First-principles data

compound & symmetry & case & theory & theoretical energy band gap [eV] & experiment \\
\hline
aluminium monoxycarbide & R-3m & under biaxial strain of +3% in the (11-20) plane & M06 & 2.26 & - \\
Mg3TiRh4 & R-3m & - & hybrid DFT (HSE06) & 0.00 & - \\
CdHg5S2Se4 & P1 & -0.5% biaxial strain in the (001) plane & BLYP & 0.00 & - \\
molybdenum dinitride & P6_422 & - & RS-DDH+SOC & 0.75 & - \\
Mo2CuRh & P4/mmm & - & hybrid DFT (HSE06) & 0.00 & - \\
PtAlGe & F-43m & on the lattice of PtAlSn & DFT-PBEsol & 0.00 & - \\
Pt3Zn & Fmmm & - & DFT-PBEsol & 0.00 & - \\
Ag2Ga2SSe3 & C2 & - & HISS & 2.15 & - \\
Zr2NbC2 & C2/c & - & hybrid DFT (HSE06) & 0.00 & - \\
Si3Ge2Sn & I-4m2 & - & hybrid DFT (HSE06) & 0.75 & - \\
TaRuRhGa & F-43m & - & TPSS & 0.00 & - \\
SrCa3Te2S2 & Cmmm & under biaxial strain of -1.5% in the (001) plane & rVV10 & 1.62 & - \\
BaSr & P-3m1 & - & HSE03+SOC & 0.00 & - \\
KSrCO3F & P-6m2 & under biaxial strain of -3% in the (0001) plane & DFT-PBEsol & 4.23 & unstrained KSrCO3F (P-6m2): optical gap = 6.36 eV (single crystal, UV transmission cut-off wavelength) \\
Cu2HgPbS4 & I-42m & - & GAM & 0.00 & - \\
ZrTe4 & P4/mcc & - & hybrid DFT (HSE06) & 0.00 & - \\
body-centered cubic columbium & - & under biaxial strain of +1% in the (001) plane & hybrid DFT (HSE06) & 0.00 & unstrained Nb (Im-3m): band gap = 0 eV (a metal, no gap) \\
Rb2GeF4Br2 & I4/mmm & - & DFT (LDA) & 3.55 & - \\
Hf3Ge3N8 & R-3m & under biaxial strain of +1.5% in the (11-20) plane & PBE0 & 3.15 & - \\
La2RhPd & P4/mmm & - & DFT-PBEsol & 0.00 & - \\
FeCoNi2 & P4/mmm & - & AM05 & 0.00 & - \\
wolframite-type zinc molybdenum oxide & - & - & LC-ωPBE & 9.19 & band gap = 3.22 eV (wolframite) \\
RbAs & Cmcm & lattice fixed to that of CsAs & DFT (LDA) & 0.00 & - \\
RbY2TlTe4 & P-6m2 & - & DD-r²SCANH & 2.12 & - \\